Calculated properties

* CaLaPt4 (C2/m): r²SCAN a 8.772 angstrom, lattice constant b 8.039 angstrom, unit-cell edge length c 4.372 angstrom, crystallographic density Dx 11.91 g/cm³, avg. NN distance rNN 2.757 angstrom, average nearest-neighbor distance around Ca (CN = 12) 3.226 angstrom
* 3R-LaCuO2, -1.2% biaxial strain in the (0001) plane: HSE06 a 3.789 angstrom, unit-cell edge length c 17.18 angstrom, crystallographic density Dx 5.467 g/cm³, avg. NN distance rNN 1.964 angstrom, smallest first-neighbour distance of lanthanum 2.428 angstrom, maximum distance from La to its first-shell neighbors 2.428 angstrom [experimental value: unstrained LaCuO2 (delafossite, R-3m): a = 3.833, c = 17.092 Å]
* V2Pd (#129), at 6 GPa: r²SCAN a 2.943 angstrom, unit-cell edge length c 9.285 angstrom, crystallographic density Dx 8.601 g/cm³, avg. NN distance rNN 2.546 angstrom, smallest first-neighbour distance of palladium 2.562 angstrom, maximum distance from Pd to its first-shell neighbors 2.963 angstrom
* alpha-SnO (#129): r²SCAN+rVV10 a 3.793 angstrom, unit-cell edge length c 4.764 angstrom, crystallographic density Dx 6.527 g/cm³, avg. NN distance rNN 2.216 angstrom, average nearest-neighbor distance around Sn (CN = 4) 2.216 angstrom [experimental value: a = 3.796 Å (litharge type (B10)), density 6.45 g/cm³ (tetragonal, 298 K)]
* anosovite-type Ta3N5, +2.25% biaxial strain in the (010) plane: r²SCAN a 3.960 angstrom, lattice constant b 10.07 angstrom, unit-cell edge length c 10.53 angstrom, crystallographic density Dx 9.691 g/cm³, avg. NN distance rNN 2.004 angstrom, smallest first-neighbour distance of nitrogen 1.941 angstrom [experimental value: Ta3N5 (Cmcm): a = 3.893, b = 10.264, c = 10.264 Å (diffraction, on the paper's own axes); unstrained Ta3N5 (Cmcm): density 9.85 g/cm³]
* InGa5P3Sb3 (P3m1): r²SCAN a 4.127 angstrom, unit-cell edge length c 20.63 angstrom, crystallographic density Dx 5.030 g/cm³, avg. NN distance rNN 2.492 angstrom, smallest first-neighbour distance of gallium 2.371 angstrom, maximum distance from Ga to its first-shell neighbors 2.662 angstrom
* Zn4SSe3 (#121): r²SCAN a 5.596 angstrom, unit-cell edge length c 11.19 angstrom, crystallographic density Dx 5.029 g/cm³, avg. NN distance rNN 2.386 angstrom
* In3NbO4 (#44): PBEsol a 6.215 angstrom, lattice constant b 7.806 angstrom, unit-cell edge length c 6.103 angstrom, crystallographic density Dx 5.623 g/cm³, avg. NN distance rNN 2.035 angstrom
* Ag3Ga (#221), +1.6% biaxial strain in the (111) plane: r²SCAN a 4.097 angstrom, crystallographic density Dx 9.501 g/cm³, avg. NN distance rNN 2.866 angstrom, smallest first-neighbour distance of gallium 2.866 angstrom, maximum distance from Ga to its first-shell neighbors 2.928 angstrom, (111) out-of-plane strain -1.615 %
* TiP-type ZrAs, at 2.5 GPa: r²SCAN a 3.803 angstrom, unit-cell edge length c 12.83 angstrom, crystallographic density Dx 6.864 g/cm³, avg. NN distance rNN 2.689 angstrom, smallest first-neighbour distance of zirconium 2.658 angstrom, maximum distance from Zr to its first-shell neighbors 2.783 angstrom [experimental value: ZrAs (α, TiAs type, P63/mmc) at ambient pressure: a = 3.804, c = 12.867 Å (298 K)]
* Cu3Al (#139): r²SCAN a 3.603 angstrom, unit-cell edge length c 7.426 angstrom, crystallographic density Dx 7.497 g/cm³, avg. NN distance rNN 2.548 angstrom
* 2H-NbS2 (P63/mmc): r²SCAN+D3(BJ) a 3.333 angstrom, unit-cell edge length c 11.95 angstrom, crystallographic density Dx 4.536 g/cm³, avg. NN distance rNN 2.472 angstrom, smallest first-neighbour distance of niobium 2.472 angstrom, maximum distance from Nb to its first-shell neighbors 2.472 angstrom [experimental value: a = 3.324, c = 11.96 Å (hexagonal P63/mmc), density 4.41 g/cm³ (hexagonal)]
* BaHfS3 (R-3c): HSE06 a 7.088 angstrom, unit-cell edge length c 16.98 angstrom, crystallographic density Dx 5.555 g/cm³, avg. NN distance rNN 2.645 angstrom
* SrPtGeSi2 (#42): r²SCAN a 6.187 angstrom, lattice constant b 6.179 angstrom, unit-cell edge length c 10.07 angstrom, crystallographic density Dx 7.102 g/cm³, avg. NN distance rNN 2.609 angstrom, average nearest-neighbor distance around Sr (CN = 17) 3.352 angstrom
* BaTlSCl (#160): r²SCAN+rVV10 a 4.478 angstrom, unit-cell edge length c 23.01 angstrom, crystallographic density Dx 5.101 g/cm³, avg. NN distance rNN 3.092 angstrom, average nearest-neighbor distance around Ba (CN = 6) 3.097 angstrom
* Rh3Ga (Pm-3m): PBEsol a 3.789 angstrom, crystallographic density Dx 11.55 g/cm³, avg. NN distance rNN 2.680 angstrom
* W2N (P63/mmc), -0.8% biaxial strain in the (0001) plane: r²SCAN a 2.829 angstrom, unit-cell edge length c 10.37 angstrom, crystallographic density Dx 17.64 g/cm³, avg. NN distance rNN 2.173 angstrom, smallest first-neighbour distance of nitrogen 2.173 angstrom, maximum distance from N to its first-shell neighbors 2.173 angstrom [experimental value: unstrained W2N (cubic, Fm-3m): density 17.7 g/cm³]
* ZrMo (#129): r²SCAN a 3.217 angstrom, unit-cell edge length c 7.337 angstrom, crystallographic density Dx 8.187 g/cm³, avg. NN distance rNN 2.808 angstrom
* Cs2AgBiCl6 double perovskite: PBEsol a 10.67 angstrom, crystallographic density Dx 4.345 g/cm³, avg. NN distance rNN 2.873 angstrom [experimental value: a = 10.793 Å (cubic double perovskite, single crystal, 298 K, single-crystal X-ray diffraction)]
* CaBi2O6 (P-31m), +0.5% biaxial strain in the (0001) plane: HSE06 a 5.531 angstrom, unit-cell edge length c 5.016 angstrom, crystallographic density Dx 6.924 g/cm³, avg. NN distance rNN 2.135 angstrom, smallest first-neighbour distance of calcium 2.433 angstrom, maximum distance from Ca to its first-shell neighbors 2.433 angstrom
* NbO (Pm-3m): r²SCAN a 4.218 angstrom, crystallographic density Dx 7.229 g/cm³, avg. NN distance rNN 2.109 angstrom, smallest first-neighbour distance of oxygen 2.109 angstrom, maximum distance from O to its first-shell neighbors 2.109 angstrom [experimental value: a = 4.211 Å (cubic), density 7.3 g/cm³ (cubic, theoretical density)]
* Nb3Co2Cu (#164), +1% uniaxial strain along [11-20]: r²SCAN a 4.291 angstrom, unit-cell edge length c 5.328 angstrom, crystallographic density Dx 8.934 g/cm³, avg. NN distance rNN 2.544 angstrom, smallest first-neighbour distance of copper 2.664 angstrom, maximum distance from Cu to its first-shell neighbors 2.883 angstrom
* Z phase (NbCrN), +2% uniaxial strain along [001]: r²SCAN a 2.999 angstrom, unit-cell edge length c 7.505 angstrom, crystallographic density Dx 7.818 g/cm³, avg. NN distance rNN 2.094 angstrom, smallest first-neighbour distance of chromium 2.069 angstrom, maximum distance from Cr to its first-shell neighbors 2.069 angstrom [experimental value: unstrained NbCrN (P4/nmm): a = 3.029, c = 7.36 Å (powder X-ray diffraction)]
* RbScSe2 (#166): r²SCAN a 4.024 angstrom, unit-cell edge length c 23.67 angstrom, crystallographic density Dx 4.328 g/cm³, avg. NN distance rNN 2.911 angstrom
* Cs2PbO3 (#36): PBEsol a 11.31 angstrom, lattice constant b 7.708 angstrom, unit-cell edge length c 6.084 angstrom, crystallographic density Dx 6.524 g/cm³, avg. NN distance rNN 2.386 angstrom [experimental value: a = 11.32, b = 7.84, c = 6.05 Å (on the paper's own axes)]
* Pt2Te (#194), +4.5% uniaxial strain along [1-100]: r²SCAN a 4.027 angstrom, unit-cell edge length c 8.702 angstrom, crystallographic density Dx 14.52 g/cm³, avg. NN distance rNN 2.701 angstrom, smallest first-neighbour distance of platinum 2.701 angstrom, maximum distance from Pt to its first-shell neighbors 2.879 angstrom
* Sr2TeBr2 (#166), +2.25% uniaxial strain along [0001]: HSE06+D3 a 4.635 angstrom, unit-cell edge length c 30.89 angstrom, crystallographic density Dx 4.011 g/cm³, avg. NN distance rNN 3.121 angstrom, smallest first-neighbour distance of tellurium 3.328 angstrom, maximum distance from Te to its first-shell neighbors 3.328 angstrom
* AgBrCl (#11): r²SCAN+D3(BJ) a 6.717 angstrom, lattice constant b 3.653 angstrom, unit-cell edge length c 6.952 angstrom, crystallographic density Dx 4.814 g/cm³, avg. NN distance rNN 2.515 angstrom, lattice angle β of the conventional cell 115.5 deg
* W3Mo2C5 (#187): r²SCAN a 2.912 angstrom, unit-cell edge length c 14.15 angstrom, crystallographic density Dx 12.84 g/cm³, avg. NN distance rNN 2.197 angstrom
* calcite (CaCO3), at 4 GPa: HSE06 a 4.976 angstrom, unit-cell edge length c 16.61 angstrom, crystallographic density Dx 2.800 g/cm³, avg. NN distance rNN 1.491 angstrom, smallest first-neighbour distance of calcium 2.331 angstrom, maximum distance from Ca to its first-shell neighbors 2.331 angstrom [experimental value: CaCO3 (calcite, R-3c) at ambient pressure: a = 4.99, c = 17.1 Å, density 2.71 g/cm³ (298 K)]
* LiTiRhPb (#216): r²SCAN a 6.356 angstrom, crystallographic density Dx 9.438 g/cm³, avg. NN distance rNN 2.752 angstrom, smallest first-neighbour distance of lithium 2.752 angstrom, maximum distance from Li to its first-shell neighbors 2.752 angstrom
* KH2N (Cm): HSE06 a 6.942 angstrom, lattice constant b 4.559 angstrom, unit-cell edge length c 3.813 angstrom, crystallographic density Dx 1.606 g/cm³, avg. NN distance rNN 1.443 angstrom, average nearest-neighbor distance around K (CN = 14) 2.965 angstrom [experimental value: KH2N (P21/m): density 1.59 g/cm³]